{"formula": "Cd2HgS2Se", "sg": "P3m1", "case": "+0.8% biaxial strain in the (0001) plane", "xc": "PET-OMAD-S (machine-learned potential)", "remark": "without LO-TO splitting", "top zone-centre optical mode [1/cm]": 277}
{"formula": "fluorite magnesium fluoride", "xc": "DFT-PBE", "remark": "without LO-TO splitting", "top zone-centre optical mode [1/cm]": 385, "experiment": "MgF2 (P42/mnm): highest zone-centre phonon = 515 cm⁻¹ (polarized Raman scattering at room temperature)"}
{"formula": "titanium aluminide", "sg": "#187", "case": "(0001) plane strained biaxially by -1%", "xc": "DFT (LDA)", "remark": "without LO-TO splitting", "top zone-centre optical mode [1/cm]": 354}
{"formula": "CdMnB4H16", "sg": "#35", "xc": "PET-OMat-S (machine-learned potential)", "remark": "without LO-TO splitting", "top zone-centre optical mode [1/cm]": 2525}
{"formula": "Fe4SrKAs4", "sg": "#12", "xc": "SevenNet-0 (machine-learned potential)", "remark": "without LO-TO splitting", "top zone-centre optical mode [1/cm]": 272}
{"formula": "Ge5Si", "sg": "Imm2", "case": "-1% uniaxial strain along [100]", "xc": "GFN1-xTB (tight binding)", "remark": "without LO-TO splitting", "top zone-centre optical mode [1/cm]": 318}
{"formula": "Al6WTa", "sg": "#123", "xc": "DFT-PBEsol", "remark": "without LO-TO splitting", "top zone-centre optical mode [1/cm]": 370}
{"formula": "hafnia", "sg": "#137", "case": "(001) plane strained biaxially by -2%", "xc": "CHGNet 0.3.0 (machine-learned potential)", "remark": "without LO-TO splitting", "top zone-centre optical mode [1/cm]": 650, "experiment": "unstrained HfO2 (P21/c): highest zone-centre phonon = 773 cm⁻¹ (Raman scattering)"}
{"formula": "Na3K2Br5", "sg": "#139", "xc": "PET-MAD-S 1.6 (machine-learned potential)", "remark": "without LO-TO splitting", "top zone-centre optical mode [1/cm]": 198}
{"formula": "PbGeC2", "sg": "#115", "xc": "PET-OMAD-S (machine-learned potential)", "remark": "without LO-TO splitting", "top zone-centre optical mode [1/cm]": 639}
{"formula": "orthorhombic indium monosulfide", "sg": "#58", "xc": "DFT-PBEsol", "remark": "without LO-TO splitting", "top zone-centre optical mode [1/cm]": 318, "experiment": "highest zone-centre phonon = 317.6 cm⁻¹ (single crystal, 300 K, Raman scattering)"}
{"formula": "Na2HCl", "sg": "#127", "xc": "DFT-PBE", "remark": "without LO-TO splitting", "top zone-centre optical mode [1/cm]": 809}